Calculated properties

Calculations on HgGa4As4Se (space group R3m) (+2.4% uniaxial strain along [1-100]) with HSE06 yield a calculated band gap of 0.8 eV. Calculations on NbMoTi2O8 (space group C222, No. 21) ((001) in-plane biaxial strain of -3%) with r2SCAN yield a calculated band gap of 0.0 eV. With PBEsol, we obtain for BaPbAl4S8 (space group P422, No. 89) ((100) in-plane biaxial strain of +1.5%) a calculated band gap of 3.1 eV. Calculations on Al5N2PAs2 (space group Imm2) with r2SCAN yield a calculated band gap of 0.0 eV. Calculations on ScAgCr2O8 (space group I-4m2, No. 119) with revM06 yield a calculated band gap of 3.8 eV. With WC, we obtain for Mn2Co4AlGe (space group P4/mmm, No. 123) a calculated band gap of 0.0 eV. With PBEsol, we obtain for V2MoNi (space group P4/mmm, No. 123) (at 3 GPa) a calculated band gap of 0.0 eV. Calculations on In2Al2P3Sb (space group Cm, No. 8) (lattice fixed to that of Ga2Al2P3Sb) with HSE06 yield a calculated band gap of 0.9 eV. With HSE06, we obtain for K4NaLiB2P4 (space group Cm, No. 8) (at 1 GPa) a calculated band gap of 2.5 eV. Measurements on unstrained Cu2SiS3 (Cc) find a band gap of 2.56 eV (powder). Calculations on monoclinic Cu2SiS3 ((001) in-plane biaxial strain of -1.5%) with r2SCAN yield a calculated band gap of 1.6 eV. Calculations on C2GeSi (space group R3m, No. 160) (at 4 GPa) with r2SCAN+rVV10 yield a calculated band gap of 0.0 eV. Calculations on β′-TaRu (uniaxially strained by +1.5% along [001]) with HSE06 yield a calculated band gap of 0.0 eV. Experiment gives unstrained InTe (I4/mcm) a band gap of 0.22 eV (polycrystal, optical absorption). With LDA, we obtain for InTe (indium monotelluride) (space group Fm-3m, No. 225) (uniaxially strained by -1% along [110]) a calculated band gap of 0.0 eV. With rVV10, we obtain for C4H6N2S2Sn (space group Pmmn) a calculated band gap of 3.5 eV. Calculations on HfSn4Se10 (space group P-3m1, No. 164) ((0001) in-plane biaxial strain of -0.5%) with rev-vdW-DF2 yield a calculated band gap of 0.4 eV. With PBEsol, we obtain for Fe2Ni (space group Immm, No. 71) ((010) in-plane biaxial strain of +2%) a calculated band gap of 0.0 eV. With HSE06, we obtain for In2CoSn (space group F-43m, No. 216) a calculated band gap of 0.0 eV. With r2SCAN+D4, we obtain for thiourea (CH4N2S) (space group Pnma, No. 62) a calculated band gap of 3.7 eV. Calculations on Hf5Co (space group Cmmm) (on the lattice of Nb5Co) with PBEsol yield a calculated band gap of 0.0 eV. With r2SCAN, we obtain for InGa4Al2N7 (space group R3m, No. 160) a calculated band gap of 1.2 eV. With r2SCANh, we obtain for Au2ZnSnS4 (space group I-42m) (on the lattice of Ag2ZnSnS4) a calculated band gap of 0.2 eV. With rSCAN, we obtain for BaPdS2 (space group Cmcm, No. 63) a calculated band gap of 0.6 eV. Calculations on Pb7SiC4 (space group P3m1) (at 2 GPa) with HSE06 yield a calculated band gap of 0.0 eV. Calculations on C18H10F2N2O4 (space group P21/c) with LDA yield a calculated band gap of 0.0 eV. Calculations on In6TeSe2S3 (space group P3m1, No. 156) with SCAN0 yield a calculated band gap of 1.5 eV. With rSCAN, we obtain for Sr2Zn3Ga4Si (space group P-4m2) a calculated band gap of 0.0 eV. Calculations on NiCrF5 (space group C2/c, No. 15) with HSEsol yield a calculated band gap of 4.6 eV. With HSE06, we obtain for W2Co3PtNi2 (space group Pmm2) (-0.75% uniaxial strain along [001]) a calculated band gap of 0.0 eV. Calculations on zircon-type LuCrO4 (spin-restricted) with optPBE-vdW yield a calculated band gap of 0.0 eV. Calculations on K2Sb2SSe3 (space group P1) (at 6 GPa) with PBEsol yield a calculated band gap of 0.3 eV. With PBEsol+D3(BJ), we obtain for NbIr3 (space group Pm-3m) a calculated band gap of 0.0 eV. In experiments on CoGe (P213), the band gap is 0 eV (metallic, no gap). Calculations on CoGe (cobalt monogermanide) (space group P6/mmm, No. 191) with PBEsol+DMFT yield a calculated band gap of 0.0 eV.